DFT results

vanadium iron beryllium phosphide V2FeBeP2 in No. 49 by r2SCAN+rVV10 => density 5.70 g cm⁻³, energy relative to competing phases 83 meV atom⁻¹, E_coh per atom 4.92 eV per atom, Fermi-level density of states 0.50 per eV per atom
rhenium phosphide Re2P in No. 62 by DFT-PBE => density 16.11 g cm⁻³, energy relative to competing phases -68 meV atom⁻¹, E_coh per atom 6.69 eV per atom, Fermi-level density of states 0.46 per eV per atom [experiment: density = 16.4 g/cm³ (X-ray)]
La5Pb3I in P63/mcm by DFT-PBE => net spin moment 0.2 μB/atom
lutetium iron germanide LuFe4Ge2 in No. 58 by DFT-r2SCAN => net spin moment 1.4 μB/atom
CsTl2TaS4 in P-421c by DFT-r2SCAN => net spin moment 0.0 μB/atom
CrSO4·H2O in No. 15 by DFT-PBE => density 2.70 g cm⁻³, E_coh per atom 4.28 eV per atom
CsAg2TeCl in No. 107 by DFT-r2SCAN => calculated bandgap 1.6 eV
SmTl intermetallic in No. 63 by DFT-PBE => atomic volume 31 Å3/atom [experiment: SmTl (Pm-3m): volume = 28.09 Å³/atom (diffraction)]
iron boride FeB in No. 141 by DFT-PBE => K_0 286 GPa [experiment: FeB (Pnma): bulk modulus = 248 GPa (powder, X-ray diffraction in a diamond anvil cell to 24 GPa)]
copper gallium sulfide CuGaS2 in No. 8 by DFT-r2SCAN => atomic volume 19 Å3/atom [experiment: CuGaS2 (I-42d): volume = 18.75 Å³/atom (diffraction)]
RbCdAs in P63/mmc by a fit to the RPA's screening (on r2SCAN's bands) => screening wavenumber 1.10 Å⁻¹
cubic perovskite KNiF3, start: HSE06 by spin-polarised G0W0@HSE06 (with PBE+U's spin-orbit coupling added) => QP band gap E_g (G0W0/HSE06, with SOC) 8.83 eV, splitting between majority- and minority-spin CBMs (HSE06-based G0W0, SOC included) 0.00 eV, offset of the lowest unoccupied d level above the conduction band edge from HSE06-based G₀W₀ including spin-orbit coupling 0.00 eV
tantalum ruthenium carbide TaRu3C in No. 221 by DFT-r2SCAN => density 12.63 g cm⁻³, energy relative to competing phases 205 meV atom⁻¹, E_coh per atom 6.97 eV per atom, Fermi-level density of states 0.64 per eV per atom
Rb3LiBe4As4 in Cm by r2SCAN+rVV10 => shear modulus 12 GPa, elastic modulus (E) 30 GPa
Co2OsPd2 in P63/mmc by DFT-r2SCAN => net spin moment 0.0 μB/atom
gallium selenide GaSe in No. 12 by HSE06+D3 => atomic volume 24 Å3/atom [experiment: GaSe (P63/mmc): volume = 24.13 Å³/atom (diffraction)]
I2O5 in No. 43 by DFT-HSE06 => calculated E_g^dir 3.94 eV, calculated electronic band gap E_g with SOC included 3.56 eV
NaCrPO4 in No. 43 by r2SCAN+U => density 3.52 g cm⁻³, energy relative to competing phases 43 meV atom⁻¹
scandium gold silicide ScAuSi in No. 216 by r2SCAN+rVV10 => density 7.75 g cm⁻³, energy relative to competing phases 82 meV atom⁻¹, E_coh per atom 5.01 eV per atom
EuPtSi2 in Cmcm by DFT-r2SCAN => ΔH_f -0.9 eV per atom
SrTaO2N in No. 127 by DD-r2SCANH with spin-orbit coupling => calculated bandgap 1.7 eV [experiment: SrTaO2N (I4/mcm): band gap = 2.1 eV]
NO2 in No. 166 by r2SCAN+D4 => density 2.11 g cm⁻³ [experiment: NO2 (solid, Im-3): density = 1.979 g/cm³ (78 K)]
yttrium bismuth chloride YBiCl6 in No. 174 by r2SCAN+D4 => atomic volume 24 Å3/atom
URh2Ge2 in P4/nmm by DFT-r2SCAN => density 10.98 g cm⁻³, energy relative to competing phases -25 meV atom⁻¹, E_coh per atom 5.53 eV per atom, Fermi-level density of states 0.79 per eV per atom